Within DFT (r2SCAN), In5Bi [C2/m] is found to have a volume of 28.1 Å³/atom. Within r²SCAN+U, ZrV2F8 [C2/m] is found to have a volume of 13.3 Å³/atom. Within r²SCAN+rVV10, RbTe3 [C2/m] is found to have a volume of 39.4 Å³/atom. RbNaAuH3 [P63/mmc] was studied in DFT (r2SCAN), where its volume equals 18.1 Å³/atom. Fr4AuBr3 [Cmmm] was studied in r²SCAN+rVV10, where its volume equals 49.3 Å³/atom. Cs5Cd2Tl11 [Amm2] was studied in DFT (r2SCAN), where its volume equals 39.1 Å³/atom. Within DFT (r2SCAN), Au5Al2 [C2/c] is found to have a volume of 17.2 Å³/atom. TiRu3Be8 [P3m1] was studied in DFT (r2SCAN), where its volume equals 9.7 Å³/atom. Within DFT (r2SCAN), CaTeF6 [Fm-3m] is found to have a volume of 20.3 Å³/atom. Pb2SeS [R-3m] was studied in r²SCAN+rVV10, where its volume equals 27.6 Å³/atom. BaY2Zn3 [P4/mmm] was studied in DFT (r2SCAN), where its volume equals 25.6 Å³/atom. Within r²SCAN+rVV10, NaSrAuSe2 [P2/c] is found to have a volume of 26.9 Å³/atom. Within r²SCAN+rVV10, TlSmSnBr6 [P312] is found to have a volume of 37.0 Å³/atom. K3TlBe2F8 [P-3m1] was studied in DFT (r2SCAN), where its volume equals 16.6 Å³/atom. fülöppite Pb3Sb8S15 was studied in r²SCAN+rVV10, where its volume equals 25.9 Å³/atom. When it is measured, the volume is 25.57 Å³/atom (diffraction). MnH2P3O10·2H2O [P2/c] was studied in r²SCAN+U+rVV10, where its volume equals 10.4 Å³/atom. LiCe3Pu3S8 [R-3m] was studied in DFT (r2SCAN), where its volume equals 24.5 Å³/atom. Within DFT (r2SCAN), Rb2(O2)F6 [P1] is found to have a volume of 18.1 Å³/atom. Within DFT (r2SCAN), LaPd10Pt2 [Fmmm] is found to have a volume of 16.7 Å³/atom. Within DFT (r2SCAN), CrPd14Ga [P4/mmm] is found to have a volume of 14.8 Å³/atom. Within DFT (r2SCAN), LaRuSn [Pnma] is found to have a volume of 23.3 Å³/atom. Y3RhZn8 [R3m] was studied in DFT (r2SCAN), where its volume equals 17.4 Å³/atom. Within r²SCAN+rVV10, C9H16N2O3 [P-1] is found to have a volume of 8.1 Å³/atom. Within DFT (r2SCAN), Zr4AlSnN2 [P-6m2] is found to have a volume of 16.8 Å³/atom. BaLuCuSe3 [Cmcm] was studied in r²SCAN+rVV10, where its volume equals 24.7 Å³/atom. Within r²SCAN+U, Cr2(PO4)3 [P21/c] is found to have a volume of 11.7 Å³/atom. Y7Al2Te2 [Imm2] was studied in DFT (r2SCAN), where its volume equals 28.7 Å³/atom. Within r²SCAN+U, LiTi2O4 [C2/m] is found to have a volume of 10.8 Å³/atom. In the lab, LiTi2O4 (Fd-3m) shows a volume of 10.55 Å³/atom (diffraction). Within DFT (r2SCAN), In6Ga3Sn [R32] is found to have a volume of 24.9 Å³/atom. 6H-perovskite Ba3ZnOs2O9 was studied in DFT (r2SCAN), where its volume equals 13.7 Å³/atom. V4CSe5 [C2/m] was studied in DFT (r2SCAN), where its volume equals 17.9 Å³/atom. Within DFT (r2SCAN), Ni2Pt6Sn [C2/m] is found to have a volume of 14.9 Å³/atom.